Calculated properties

crystal	symmetry	system	method	remark	result	lab value
rock-salt BaS	Fm-3m, No. 225	-2.4% biaxial strain in the (110) plane, other dimensions held	DFT (PBEsol)	without LO-TO splitting	highest zone-center phonon frequency 177 cm-1	unstrained BaS (Fm-3m): highest zone-centre phonon 150 cm⁻¹ (infrared reflection TO mode)
PtS	P42/mmc	-	DFT (PBEsol)	-	lattice constant a 3.469 Å; lattice constant c 6.068 Å; density 10.33 g/cm³; mean distance to the nearest neighbour 2.304 Å; shortest distance from Pt to its first shell of neighbours 2.304 Å; longest distance from Pt to its first shell of neighbours 2.304 Å	a = 3.477 Å (tetragonal), density 10.04 g/cm³ (cooperite, tetragonal)
Mg2Ni3P	R-3m	-	r2SCAN meta-GGA	-	volume 12.6 Å³/atom	-
TiTaC	R3m, No. 160	on the lattice of ZrTiC	LAK	-	density of states within about 0.2 eV of the Fermi level 0.676 states/eV per atom; mean Fermi velocity 3.784 10⁵ m/s	-
PtZn	Pm-3m, No. 221	-	DFT (PBE)	-	volume 14.6 Å³/atom	PtZn (P4/mmm): volume 14.40 Å³/atom (diffraction)
RbO3Cl	R3m	-	r2SCAN meta-GGA	-	volume 17.1 Å³/atom	volume 17.51 Å³/atom (diffraction)
graphite (C)	P63/mmc	-	r²SCAN+rVV10	-	volume 8.7 Å³/atom	volume 8.82 Å³/atom (diffraction)
V	Im-3m, No. 229	at 4 GPa	r2SCAN meta-GGA	-	volume 13.0 Å³/atom	V (Im-3m) at ambient pressure: volume 13.89 Å³/atom (diffraction)
AuLaGe	P6_3mc, No. 186	-1.5% biaxial strain in the (0001) plane	DFT (PBEsol)	doubtful	density of states within about 0.2 eV of the Fermi level 0.274 states/eV per atom	-
HfSiS4	I4_1/amd, No. 141	-	TPSS	-	mean electron effective mass 0.37 m_e	-
GaBP2	P-4m2, No. 115	-	DFT-LDA	-	bulk modulus 124 GPa	-
cubic AlSb	-	-	DFT (PBE)	-	volume 30.1 Å³/atom	volume 28.86 Å³/atom (diffraction)
BeTe	F-43m, No. 216	-	WC	-	calculated smallest direct gap 3.623 eV	smallest direct gap 4.1 eV (298 K)
Ga2AsN	P-4m2, No. 115	-	DFT (PBEsol)	-	volume 16.4 Å³/atom	-
Ba2N	R-3m, No. 166	-	r2SCAN meta-GGA	-	volume 35.6 Å³/atom	volume 35.03 Å³/atom (293 K, diffraction)
AlCuCoTa	P4mm, No. 99	-	r2SCAN meta-GGA	-	formation energy -0.21 eV/atom	-
hcp Ag	P63/mmc	-	r2SCAN meta-GGA	-	volume 17.3 Å³/atom	volume 17.81 Å³/atom (diffraction)
Hg3CdS4	P-43m, No. 215	-	Stillinger-Weber (force field)	-	volume 25.1 Å³/atom	-
rhombohedral perovskite NbKO3	-	-1.5% biaxial strain in the (0001) plane	PET-MAD-S 1.6+D3(BJ) (machine-learned potential)	-	volume 12.7 Å³/atom	unstrained NbKO3 (P4mm): volume 12.98 Å³/atom (diffraction)
2H-SiC	P6_3mc, No. 186	-0.8% biaxial strain in the (0001) plane	Tersoff (force field)	-	volume 10.2 Å³/atom	unstrained SiC (P63mc): volume 10.34 Å³/atom (diffraction)
Al2GaN3	I-4m2, No. 119	-	PET-OMAD-S (machine-learned potential)	-	elastic constant C44 154.8 GPa; Poisson's ratio (Hill average) 0.259; Vickers hardness (empirical estimate) 16.48 GPa; longitudinal speed of sound in a polycrystal 8.886 km/s; transverse speed of sound in a polycrystal 5.065 km/s; elastic Debye temperature 758.6 K	-
wurtzite ZnO	-	+3.6% biaxial strain in the (0001) plane	DFT (PBEsol)	-	calculated smallest direct gap 0.751 eV	unstrained ZnO (wurtzite, P63mc): band gap 3.35 eV (300 K, direct)
beta-cristobalite SiO2	I-42d, No. 122	-2% uniaxial strain along [001]	DFT (PBEsol)	-	lowest optical phonon at the zone centre (negative if imaginary) 127.4 cm⁻¹	-
Zr2RuC	P63/mmc	-	r2SCAN meta-GGA	-	bulk modulus 183 GPa	-